Simulation summary

Q: What does DD-PBE0 give for Ga₂Te₅ (#87) (+1.2% biaxial strain in the (001) plane)?
A: The theoretical minimum vertical band gap is 1.535 eV.
Experiment gives Ga2Te5 (I4/m) a smallest direct gap of 1.36 eV (film, optical absorption corrected for scattering).

Q: What does HSE06 give for AlLuLa₂O₆ (#14) (on the lattice of La2LuScO6)?
A: The theoretical minimum vertical band gap is 6.133 eV.

Q: What does mTASK give for In₂Bi₂S₅O (#1) (-1.5% biaxial strain in the (010) plane)?
A: The theoretical minimum vertical band gap is 2.569 eV.

Q: What does r2SCAN+rVV10 give for B₃As₂Sb (#44) (-1.2% biaxial strain in the (010) plane)?
A: The theoretical minimum vertical band gap is 1.388 eV.